## SnZnO₂ [#160]
DFT (LDA) results
remark: doubtful: it includes the strain energy of another functional's geometry
formation energy: -1.35 eV/atom

## Zn₃SnTe₄ [#123]
DFT-PBE results
lowest optical phonon frequency at Γ (imaginary shown as negative): -66.53 cm⁻¹

## ordered Ga₀.₂₅Al₀.₇₅As [#6]
DFT-PBEsol results
energy per atom referenced to the Cm-ordered phase with 42% unlike pairs: -0.003 meV per atom

## MnCoNi₂ [#47], -0.8% biaxial strain in the (001) plane
DFT-PBEsol results
remark: not the ground state
longest center-to-vertex distance in the Ni coordination polyhedron: 2.535 Å
relative change in the (001) interplanar spacing: 0.423 %

## Al₂BN₃, ultrathin sheet, +1% biaxial strain in its plane
DFT-PBEsol results
E_vac − E_CBM: 2.17 eV

## CoPdSi₄ [#141]
DFT-PBEsol results
density of states within about 0.4 eV of the Fermi energy: 0.214 states/eV per atom

## ZrSi₅N₈ [#216]
PET-OMAD-S (machine-learned potential) results
lowest optical phonon frequency at Γ (imaginary shown as negative): 228.6 cm⁻¹

## ordered W₀.₅Mo₀.₅N [#26], +3% biaxial strain in the (100) plane
DFT-PBE results
density of states within about 0.2 eV of the Fermi energy: 0.463 states/eV per atom

## YGa₂AlN₄ [#160]
DFT (r2SCAN) results
formation energy: -0.77 eV/atom

## Pt₂NiGe₂ [#38], at 2.5 GPa
optB86b-vdW results
density of states within about 0.2 eV of the Fermi energy: 0.423 states/eV per atom

## Nb2WCN2 [P3m1], -0.8% uniaxial strain along [0001]
revTPSS results
density of states within about 0.2 eV of the Fermi energy: 0.190 states/eV per atom

## CSi₅N₈ [#82], -1.5% uniaxial strain along [001]
DFT-PBEsol results
⟨ε⊥⟩: 0.481 %

## HfVO4 [P-4m2]
LDA+U results
remark: doubtful: the gap is so narrow that the bands may be inverted
electron effective mass: 0.73 m_e

## SnGeSi14 [P-42m]
DFT (LDA) results
atomic volume: 20.6 Å³/atom

## Ta₂Nb₃C₂N₃ [#38]
PET-MAD-S 1.6 (machine-learned potential) results
atomic volume: 11.1 Å³/atom

## SnSb₂S₂Te₂, ultrathin sheet, -1% biaxial strain in its plane
PET-OMAD-S (machine-learned potential) results
remark: without LO-TO splitting
highest phonon wavenumber at q = 0 (without LO–TO splitting): 240 cm⁻¹

## Mg2Cd2Se3Te [P3m1]
DFT (r2SCAN) results
hole effective mass (harmonic mean over directions): 0.488 m_e
G_VRH: 15.06 GPa
isotropic Young's modulus in the Voigt–Reuss–Hill (VRH) scheme: 40.80 GPa
elastic stiffness constant C11: 67.83 GPa
elastic stiffness constant C12: 38.62 GPa

## Fe2CoNi [Cm], at 5 GPa
DFT-PBEsol results
density of states within about 0.2 eV of the Fermi energy: 0.930 states/eV per atom
mean carrier speed at the Fermi energy: 2.583 10⁵ m/s
DOS spin polarization near EF: -54.13 %
largest atomic spin magnetic moment: 2.546 Bohr magnetons

## NaLuTi₂O₆ [#38], at 5 GPa
WC results
calculated bandgap: 2.22 eV

## Sr₃Hf₂O₇ [#139], on the lattice of Sr3Ti2O7
r2SCAN+SOC results
electron effective mass: 0.47 m_e

## carborundum (SiC) [#187]
DFT (LDA) results
density of states within about 0.2 eV of the Fermi energy: 0.290 states/eV per atom
mean carrier speed at the Fermi energy: 10.66 10⁵ m/s

## MgCd3Zn4O8 [Pm], +2.25% uniaxial strain along [001], other dimensions held
DFT-PBE results
electron effective mass: 0.11 m_e

## ilmenite (TiFeO₃), +2.4% biaxial strain in the (0001) plane, other dimensions held
DFT (LDA) results
magnetic moment per atom: 0.80 μ_B/atom

## HfZrO4 [Cmmm], +1% uniaxial strain along [001]
GW (G0W0 from PBEsol) results
calculated bandgap: 5.25 eV

## LiAlTi₂O₆ [#25]
DFT-PBE results
remark: doubtful: the cells may differ in a second way, such as a distortion that only some of them made, so their differences needn't come from the stated change
calculated bandgap: 3.07 eV

## MoSSe [#164]
PBE+D3(BJ) results
K0: 56 GPa

## 4H-gallium(II) selenide
PBE+D3(BJ) results
K0: 32 GPa
experimental value: GaSe (P-6m2): bulk modulus 28.6 GPa (the Reuss average, which is a lower bound, from measured elastic constants)

## ordered AlSb₀.₂₅As₀.₇₅ [#215]
DFT-PBEsol results
electron effective mass: 0.13 m_e

## MnS [R-3m]
DFT (r2SCAN) results
magnetic moment per atom: 0.00 μ_B/atom

## Pb2SeTe [R-3m]
DFT-PBEsol results
mass density: 8.391 g cm⁻³
nearest-neighbor distance averaged over all atoms: 3.099 Å
a: 4.430 Å
lattice parameter c: 21.69 Å
average Pb-site bond length (6 nearest neighbors): 3.134 Å

## ordered In₀.₅Ga₀.₂₅Al₀.₂₅Sb [#115]
DFT (LDA) results
K0: 51 GPa

## B2 PdIn
DFT-PBE results
nearest-neighbor distance averaged over all atoms: 2.857 Å
a: 3.299 Å
average Pd-site bond length (8 nearest neighbors): 2.857 Å
experimental value: a = 3.249 Å (B2)